DFT results

As measured, unstrained BiMnNa (P4/nmm) has an ordered moment of 4.5 μB (for Mn, give or take 0.1, at 16 K, by neutron diffraction). Within TASK, BiMnNa (#129) (+0.75% biaxial strain in the (110) plane) is found to have a hole effective mass (harmonic mean over directions) of 0.316 m_0 and a maximum atom-resolved spin moment of 4.339 μB.
Ge2BiSbS5 (R3m) (+4.5% uniaxial strain along [1-100]) was studied in rev-vdW-DF2, where its cell volume per atom equals 23.9 Å³/atom.
In the lab, unstrained Mo2Zr (C15 Laves, Fd-3m) shows a density of 8605 kg/m³ (polycrystal, X-ray density). Mo2Zr Laves phase (-0.8% biaxial strain in the (001) plane) was studied in r2SCAN meta-GGA, where its volumetric mass density equals 8.652 g/cm^3, its average nearest-neighbor distance ⟨d_NN⟩ equals 2.818 Å, its shortest bond length from Mo to its first coordination sphere equals 2.663 Å, its maximum first-shell bond length around molybdenum equals 2.686 Å and its lattice strain Δd/d_0 of the (001) planes equals 0.954 %.
Within HSE03, a sheet of InGaS3 (on the lattice of InGaSe3) (remark: doubtful) is found to have an ionization potential of 7.60 eV.
Within B3LYP, Sn9Si7 (#8) (+3.6% biaxial strain in the (001) plane, other dimensions held) is found to have a calculated E_g (direct) of 0.549 eV.
tetragonal AuCsCl3 perovskite (+2.4% uniaxial strain along [001], other dimensions held) was studied in DFT (PBEsol) (remark: doubtful), where its orientationally averaged electronic relative permittivity ε_r,∞ equals 11.31 and its directionally averaged long-wavelength refractive index equals 3.363.
GeSi4C4Sn (#44) (+2% biaxial strain in the (001) plane, other dimensions held) was studied in DFT-LDA (remark: doubtful), where its strain energy equals 11.44 meV per atom.
Within TPSS, Sn3C2Ge (P3m1) is found to have an average DOS within approximately ±0.4 eV of the Fermi level of 0.197 states/eV per atom.
When unstrained SnF2 (P212121) is measured, the volume is 18.11 Å³/atom (diffraction). Within rev-vdW-DF2, β-SnF2 (-2% uniaxial strain along [100]) is found to have a cell volume per atom of 17.1 Å³/atom.
Within DFT (PBE), 4H-GeC (started as P63mc (form 1)) (remark: doubtful: it includes the strain energy of another functional's geometry) is found to have an E_form of 0.40 eV atom⁻¹.
Within DFT (PBEsol), Sn2PbBaS4 (#12) is found to have a lattice parameter a of 13.88 Å, a cell length b of 4.206 Å, a c-axis lattice parameter of 7.400 Å, a volumetric mass density of 5.558 g/cm^3, an average nearest-neighbor distance ⟨d_NN⟩ of 2.856 Å and a conventional unit-cell parameter β of 100.7 °.
InGaAs2 (P3m1) was studied in DFT (PBE) (remark: doubtful), where its elastic constant C44 equals 25.12 GPa, its Poisson's ratio (Hill) equals 0.277, its empirically predicted hardness H_V equals 4.293 GPa, its longitudinal sound speed in the polycrystalline material equals 4.209 km/s, its S-wave velocity of the polycrystalline material equals 2.338 km/s and its θ_D from elastic constants equals 259.4 K.